With rVV10, we obtain for AuCu$_2$In [P3m1, No. 156] (using the AuAg$_2$In cell parameters) a near-Fermi-level density of states (DOS, window half-width ≈ 0.2 eV) of 0.336 states/eV per atom.

Calculations on MoAg [Pmma, No. 51] (using the MoIr cell parameters) with DFT (PBE) yield a near-Fermi-level density of states (DOS, window half-width ≈ 0.2 eV) of 0.715 states/eV per atom and an avg. Fermi velocity v$_F$ of 4.473 10⁵ m/s.

With DFT (PBEsol), we obtain for hcp Hf [P63/mmc] (at 1 GPa) a near-Fermi-level density of states (DOS, window half-width ≈ 0.2 eV) of 0.794 states/eV per atom, an avg. Fermi velocity v$_F$ of 3.527 10⁵ m/s, a direction-averaged ω$_p$ of 4.259 eV, an in-plane Drude plasma frequency of 4.168 eV, a ħω_p,c of 4.437 eV and an orientation-averaged ρλ product of 13.52 10⁻¹⁶ Ω m².

With DFT (r2SCAN), we obtain for RhPtAl$_2$ [P4/mmm, No. 123] a near-Fermi-level density of states (DOS, window half-width ≈ 0.2 eV) of 0.369 states/eV per atom and an avg. Fermi velocity v$_F$ of 6.170 10⁵ m/s.

With DFT (PBE), we obtain for SrPd$_2$Ge$_2$ [I4/mmm, No. 139] a near-Fermi-level density of states (DOS, window half-width ≈ 0.2 eV) of 0.556 states/eV per atom.

With DFT (r2SCAN), we obtain for Ti$_2$CS MAX phase ((0001)-plane biaxial strain: +2%) a near-Fermi-level density of states (DOS, window half-width ≈ 0.2 eV) of 0.284 states/eV per atom, an energy relative to the unstrained structure of 12.02 meV atom⁻¹ and a mean in-plane stress σ$_∥$ (positive = tensile) of 7.458 GPa.

With DFT-LDA, we obtain for Zr$_2$TiC$_3$ [I4/mmm, No. 139] a near-Fermi-level density of states (DOS, window half-width ≈ 0.2 eV) of 0.138 states/eV per atom.

With DFT (PBEsol), we obtain for rock-salt HfN a near-Fermi-level density of states (DOS, window half-width ≈ 0.2 eV) of 0.301 states/eV per atom, an avg. Fermi velocity v$_F$ of 11.04 10⁵ m/s, a direction-averaged ω$_p$ of 9.319 eV and an orientation-averaged ρλ product of 6.507 10⁻¹⁶ Ω m². Measurements on HfN (Fm-3m) find a plasma energy of 8.01 eV (film, 295 K, Drude-Lorentz fit to published optical spectra).

With DFT (PBE), we obtain for A15 V$_3$Sb [Pm$\bar{3}$n, No. 223] (remark: doubtful) a near-Fermi-level density of states (DOS, window half-width ≈ 0.2 eV) of 0.598 states/eV per atom.

Calculations on α-Sn ((001)-plane biaxial strain: -2%) with DFT (r2SCAN) yield a near-Fermi-level density of states (DOS, window half-width ≈ 0.2 eV) of 0.029 states/eV per atom, an energy relative to the unstrained structure of 6.409 meV atom⁻¹ and a mean in-plane stress σ$_∥$ (positive = tensile) of -1.488 GPa.

Calculations on Ag$_2$H [P$\bar{3}$m1, No. 164] with DFT (PBE) yield a near-Fermi-level density of states (DOS, window half-width ≈ 0.2 eV) of 0.135 states/eV per atom.

With DFT (PBE), we obtain for LaAg [Pm$\bar{3}$m, No. 221] a near-Fermi-level density of states (DOS, window half-width ≈ 0.2 eV) of 1.094 states/eV per atom and an avg. Fermi velocity v$_F$ of 4.430 10⁵ m/s.

Calculations on L12 ScPt$_3$ with DFT (PBE) yield a near-Fermi-level density of states (DOS, window half-width ≈ 0.2 eV) of 0.694 states/eV per atom and an avg. Fermi velocity v$_F$ of 3.802 10⁵ m/s.

With DFT (PBEsol), we obtain for Zr [Fm-3m] a near-Fermi-level density of states (DOS, window half-width ≈ 0.2 eV) of 1.418 states/eV per atom, an avg. Fermi velocity v$_F$ of 5.114 10⁵ m/s, a direction-averaged ω$_p$ of 6.886 eV and an orientation-averaged ρλ product of 5.686 10⁻¹⁶ Ω m².

Calculations on TaVN$_2$ [P$\bar{6}$m2, No. 187] (using the TaNbN$_2$ cell parameters) with DFT (r2SCAN) (remark: doubtful) yield a near-Fermi-level density of states (DOS, window half-width ≈ 0.2 eV) of 0.068 states/eV per atom.

With DFT (PBE), we obtain for Ga$_2$PN [P3m1, No. 156] a near-Fermi-level density of states (DOS, window half-width ≈ 0.2 eV) of 0.091 states/eV per atom.